KLi2P (R3m) / PBEsol+SOC (remark: doubtful) / hole effective mass (harmonic mean over directions): 0.585 m_e
Ag2P (Fm-3m) / HSE06 / volume: 19 Å3/atom
Ca2Cl6InNa (R3) / TPSSh / computed direct band gap: 4.424 eV
AlB2-type B2V (P6/mmm) / PBEsol / volume: 8 Å3/atom; vs expt.: volume = 7.82 Å³/atom (diffraction)
Ge3Y (Cmcm), uniaxial strain ∥ [010]: +2%, transverse dimensions constant / r²SCAN+D3(BJ)-ATM / density of electronic states g(E) within roughly 0.2 eV on either side of the Fermi level: 0.281 states/eV per atom / strain energy per atom: 3.800 meV/atom / uniaxial stress σ (positive in tension): 2.911 GPa
Cs2InTe2Tl (Pm), 1/1 superlattice / PBEsol / hole effective mass (harmonic mean over directions): 0.745 m_e / Voigt–Reuss–Hill shear modulus: 5.92 GPa / VRH Young's modulus: 15.72 GPa / Poisson's ratio (Hill): 0.327 / polycrystalline longitudinal sound velocity: 2.073 km/s / vt (polycrystal): 1.051 km/s
Au2PdZn (I-4m2), cell parameters taken from NiAu2Zn / HSE06 / density of electronic states g(E) within roughly 0.2 eV on either side of the Fermi level: 0.195 states/eV per atom / Fermi velocity averaged over the Fermi surface: 13.59 10⁵ m/s
Nb2O6Sr (C2/m) / AM05 (remark: doubtful: it includes the strain energy of another functional's geometry) / formation enthalpy: -2.9 eV per atom